DFT results

When SrHfO3 (cubic perovskite, Pm-3m) is measured, the band gap is 6.1 eV. Within HSE03, strontium hafnium oxide (space group Imma, orthorhombic) is found to have a theoretical band gap of 5.33 eV. cadmium metavanadate (space group Fm-3m, cubic) was studied in HSEsol, where its theoretical band gap equals 0.89 eV. Within DFT-LDA, CoIr2Si6 (space group I4/mmm, tetragonal) is found to have a theoretical band gap of 0.00 eV. Experimentally, MgSnO3 (phase not stated) has an optical gap of 3.38 eV (film, direct allowed, spray-deposited from 1:1 Mg:Sn solution, annealed at 500 C, Tauc plot). ilmenite-type MgSnO3 (space group R-3) (at 2.5 GPa) was studied in PBE+D3, where its theoretical band gap equals 2.52 eV. In the lab, SiTi (Pnma) shows a band gap of 0 eV (metallic, no gap). Within RPBE, SiTi (space group Fm-3m, cubic) is found to have a theoretical band gap of 0.00 eV. Within GW (G0W0 from PBE), GaAlN2 (space group P3m1, trigonal) (uniaxially strained by -2.25% along [11-20]) is found to have a theoretical band gap of 4.41 eV. Within vdW-DF, NbZrN2 (space group P3m1, trigonal) (under +1.5% shear between [0001] and [1-100]) is found to have a theoretical band gap of 0.00 eV. Within rSCAN, CdMgO2 (space group P3m1, trigonal) is found to have a theoretical band gap of 1.20 eV. When Ta2O5 (phase not stated) is measured, the band gap is 4.1 eV (approximate value). Ta2O5 (space group I4/mmm) was studied in RPBE, where its theoretical band gap equals 1.61 eV. Within GGA-PBEsol, Pb2ZrTiO6 (space group Amm2) is found to have a theoretical band gap of 2.68 eV. In the lab, Ga2AlN3 (alloy, P63mc) shows a band gap of 4.09 eV (film, photoluminescence peak). Ga2AlN3 (space group P3m1, trigonal) was studied in DFT-LDA, where its theoretical band gap equals 2.55 eV. Within AM05, La2TaNbO8 (space group P2) (+1% uniaxial strain along [001]) is found to have a theoretical band gap of 3.45 eV. Ag2SiTeO6 (space group R3, rhombohedral) (biaxial ε∥ = +1.2%, (0001) plane) was studied in PBE+D3, where its theoretical band gap equals 0.31 eV. A sheet of ZnSc2S4 (lattice fixed to that of ZnAl2S4) was studied in HSE06 hybrid DFT, where its theoretical band gap equals 0.00 eV. SnGe3Br8 (space group P-6m2, hexagonal) (biaxial ε∥ = -3%, (0001) plane) was studied in rev-vdW-DF2, where its theoretical band gap equals 1.28 eV. Within HSE06@PBE, MgCd2HgSe4 (space group Pmm2, orthorhombic) (uniaxially strained by -1.5% along [010]) is found to have a theoretical band gap of 1.24 eV.